| crystal | space group | case | method | remark | result | experimental value |
|---|---|---|---|---|---|---|
| Li2La2PdPt3O8 | Pmm2, orthorhombic | - | r2SCAN | - | mass density 9.25 g/cm3; formation energy with respect to competing phases 48 meV per atom; cohesive energy E_c 5.29 eV per atom | - |
| Cu3GaS4 | I-42m | (102) surface | r2SCAN | - | electron work function 5.83 eV | - |
| AgNO3 phase II | - | - | HSE06+D3 | - | net magnetic moment μ 0.00 μ_B/atom | - |
| GeBr2 | R-3m, rhombohedral | - | r2SCAN+D4 | - | enthalpy of formation -0.55 eV per atom | - |
| Sr5AuBi3 | P63/mcm, hexagonal | - | HSE06 | - | calculated electronic band gap 0.00 eV | - |
| InSbSe | P2/m | - | HSE06 | - | calculated E_g (direct) 1.09 eV | - |
| V2Te3I4 | P-3m1 | - | r2SCAN+D4 | - | bulk modulus 19 GPa | - |
| Ni2Al3Si | R3m, rhombohedral | - | r2SCAN | - | enthalpy of formation -0.48 eV per atom | - |
| zinc blende GaAs | - | - | HSE06+D3 | - | V/N 22.1 Å3/atom | volume = 22.59 Å³/atom (diffraction) |
| WRe2C2 | P63/mmc, hexagonal | (10-15) slab | r2SCAN | - | γ_surf 3.97 J m⁻² | - |
| Cu3Ga | P63/mmc, hexagonal | - | r2SCAN | - | bulk modulus 150 GPa | - |
| NaC6 | Immm, orthorhombic | (001) slab | r2SCAN | - | γ_surf 0.14 J m⁻² | - |
| LiSiBS4 | I-4, tetragonal | - | r2SCAN | - | modulus of rigidity (G) 31 GPa; Young's modulus (Y) 76 GPa | - |
| (OF2)(PF5) | Pm | - | PBE0 | - | calculated E_g (direct) 7.41 eV; mass density 1.64 g/cm3; formation energy with respect to competing phases 30 meV per atom | - |
| Na2MgMnF6 | Pna21, orthorhombic | - | r2SCAN+U | - | mass density 3.35 g/cm3; formation energy with respect to competing phases 5 meV per atom | - |
| ZnSb2 | Pna21 | - | r2SCAN+rVV10 | - | LTC in the direction of easiest heat flow at room temperature from the phonon Boltzmann equation at the r2SCAN level 7.66 W/mK | - |
| In2SnO5 | Cmcm | - | HSE06 | - | calculated E_g (direct) 3.09 eV; mass density 6.32 g/cm3 | - |
| MoBSe3 | P-3m1, trigonal | temperature: 300 | Boltzmann equation in r2SCAN+rVV10 | - | average lattice thermal conductivity at room temperature (r2SCAN+rVV10) 44.5 W/mK; 300 K lattice thermal conductivity (LTC) in the lowest-κ direction from r2SCAN Boltzmann transport calculations 1.11 W/mK; highest-to-lowest directional ratio of lattice thermal conductivity κ_l at room temperature obtained by solving the BTE with r2SCAN force constants 59.44; mean phonon Γ/ω at room temperature (r2SCAN BTE) 0.26 %; fractional contribution of intermode tunnelling to κ_ph at room temperature from the phonon Boltzmann equation in r2SCAN 0.14 % | - |
| hexagonal OsB | - | (11-20) slab | r2SCAN | - | electron work function 4.84 eV | - |
| KGeSb | P63mc, hexagonal | - | HSE06 | - | calculated electronic band gap 0.81 eV | - |
| Hf2ZrO3 | P-62m, hexagonal | - | r2SCAN | - | enthalpy of formation -2.81 eV per atom | - |
| GeTe2 | Fdd2, orthorhombic | - | HSE06 | - | calculated electronic band gap 1.33 eV | GeTe2 (phase not stated): optical gap = 0.82 eV (film, annealed at 100 °C, partly crystallised, Tauc plot) |
| InGe2P | Cm, monoclinic | - | r2SCAN+rVV10 | - | mass density 4.85 g/cm3; formation energy with respect to competing phases 113 meV per atom; cohesive energy E_c 3.64 eV per atom | - |
| ScSbTe3 | R3m, rhombohedral | - | r2SCAN | - | modulus of rigidity (G) 17 GPa; Young's modulus (Y) 41 GPa | - |
| SnRe2O6 | P-31m, trigonal | - | r2SCAN | - | enthalpy of formation -1.64 eV per atom | - |
| KNa2PO4 | Pmn21, orthorhombic | - | r2SCAN | - | V/N 14.3 Å3/atom | - |
| YSc2Zr2N5 | R-3m, rhombohedral | spin-orbit: if heavy | isotropic Eliashberg theory in r2SCAN | - | T_c from the isotropic Eliashberg equations using r2SCAN with any SOC correction applied 2.4 K | - |
| K2WMo2ReO12 | R-3m | - | r2SCAN | - | enthalpy of formation -2.14 eV per atom | - |
| HfTeS | P-3m1, trigonal | - | isotropic Eliashberg theory in PBEsol | relaxed again to a volume 9% smaller than its try's | superconducting T_c within the isotropic approximation to Eliashberg theory 0.0 K | - |
| MoTc4Si3 | Cmcm | - | r2SCAN | - | spread of the SC gap Δ(k) over the FS (r2SCAN, incl. any SOC correction) 45 %; London magnetic penetration depth of the defect-free crystal (r2SCAN plus any SOC correction) 70 nm; intrinsic coherence length ξ_0 (r²SCAN, SOC-corrected where applicable) 113 nm; λ⟨ω²⟩ (r2SCAN, with any SOC correction) 340 meV²; logarithmic average phonon frequency ω_log in r2SCAN, including any spin-orbit correction 21.8 meV | - |
| GdTa3O6 | P6322, hexagonal | - | HSE06 | - | calculated electronic band gap 2.15 eV | - |
| Al2VS4 | R-3m | - | HSE06 | - | calculated electronic band gap 1.83 eV | - |